intermetallic TaVW2 [Fm-3m, no. 225] by r2SCAN → average volume per atom 15.7 Å³ per atom
Pb3Si3N8 [P-6, no. 174] by GAM → average volume per atom 14.4 Å³ per atom
intermetallic Ta2WMo5 [I4/mmm, no. 139] by PBEsol → average volume per atom 15.9 Å³ per atom
CdZn2Se2Te [P3m1, no. 156] by PBEsol → average volume per atom 26.1 Å³ per atom
strontium tin oxide (SrSnO3) [Imma, no. 74] by HSE06 → average volume per atom 13.2 Å³ per atom [experiment: SrSnO3 (Pnma): volume 13.07 Å³/atom (diffraction)]
Sc7BiO4Te8 [I4mm, no. 107] by PBEsol → average volume per atom 22.8 Å³ per atom
TiS [P-6m2], at 8 GPa by PET-OMAD-S (machine-learned potential) → average volume per atom 13.6 Å³ per atom [experiment: TiS (R-3m) at ambient pressure: volume 14.86 Å³/atom (diffraction)]
intermetallic BaPb3 [R-3m, no. 166], +0.8% isotropic strain within the (0001) plane by PET-OMat-S (machine-learned potential) → average volume per atom 35.2 Å³ per atom
Y2S2Se [C2/m] by HSE06 → average volume per atom 27.0 Å³ per atom
strontium cobalt palladium oxide (SrCoPdO6) [P-31m, no. 162] by r2SCAN → average volume per atom 13.1 Å³ per atom
CdZn3O4 [P-4m2] by r2SCAN → average volume per atom 12.9 Å³ per atom
intermetallic Ta2Co9Ni [P4/mmm, no. 123] by PBEsol → average volume per atom 11.3 Å³ per atom
indium tin selenide (In2SnSe) [Pmn21, no. 31] by PBEsol → average volume per atom 32.5 Å³ per atom
Cd6LaSc [P4/mmm] by WC → average volume per atom 21.6 Å³ per atom
SnSi4Ge4C [Cm, no. 8], +0.75% isotropic strain within the (100) plane by HSE06 → average volume per atom 20.1 Å³ per atom
niobium silicide (Nb3Si2) [P4/mbm, no. 127], -1.6% isotropic strain within the (100) plane by MACE-MPA-0 (machine-learned potential) → average volume per atom 15.4 Å³ per atom
silver gallium sulfide (AgGaS2) [P-4m2, no. 115] by vdW-DF-cx → average volume per atom 21.5 Å³ per atom [experiment: AgGaS2 (I-42d): volume 21.15 Å³/atom (diffraction)]
La2Rh4FeAs3 [P-4m2] by r2SCAN → average volume per atom 18.3 Å³ per atom
bismuth indium sulfide (Bi3InS6) [R3m, no. 160], at a pressure of 0.5 GPa by HSE06+D3 → average volume per atom 24.9 Å³ per atom
cadmium cobalt vanadium oxide (CdCo3V4O12) [Im-3, no. 204] by PBEsol (remark: doubtful) → average volume per atom 9.4 Å³ per atom
cadmium iodide (CdI3) [C2, no. 5], +1.6% isotropic strain within the (100) plane by r2SCAN → average volume per atom 46.9 Å³ per atom
intermetallic Ti6ZnSn [P4/mmm, no. 123], +0.75% isotropic strain within the (001) plane by PBEsol → average volume per atom 16.5 Å³ per atom
cesium iron phosphide (CsFe2P2) [I4/mmm, no. 139] by r2SCAN → average volume per atom 20.4 Å³ per atom
silver cadmium bismuth oxide (Ag3Cd2BiO6) [C2/m, no. 12] by MACE-MPA-0 (machine-learned potential) → average volume per atom 16.6 Å³ per atom
UCo2Ge2 [I4/mmm], +0.8% biaxial strain in the (001) plane by PBEsol → average volume per atom 15.2 Å³ per atom [experiment: unstrained UCo2Ge2 (I4/mmm): volume 15.81 Å³/atom (diffraction)]
SiO2 [P1, no. 1] by PBEsol (remark: doubtful: it relaxed to a cell whose proportions differ from the given one's by over 8%) → average volume per atom 17.2 Å³ per atom [experiment: volume 14.74 Å³/atom (diffraction)]
TaNb3As2P2 [C2, no. 5], +1.5% isotropic strain within the (001) plane by PET-OMat-S (machine-learned potential) → average volume per atom 17.4 Å³ per atom
zirconium sulfide (ZrS) [P4/nmm, no. 129], -3% isotropic strain within the (110) plane by r2SCAN → average volume per atom 17.1 Å³ per atom [experiment: unstrained ZrS (P4/nmm): volume 19.88 Å³/atom (diffraction)]
intermetallic Fe2Ni5Pd5 [Pmmm, no. 47], Pmmm-ordered, unlike-pair fraction 67% by EAM (force field) → average volume per atom 12.9 Å³ per atom
CSi4 [Imm2, no. 44] by GFN1-xTB (tight binding) → average volume per atom 17.1 Å³ per atom
calcium gallium selenide (Ca2GaSe4) [P21/c, no. 14] by PBEsol → average volume per atom 24.9 Å³ per atom
GaAl6BN8 [P3m1] by r2SCAN → average volume per atom 10.0 Å³ per atom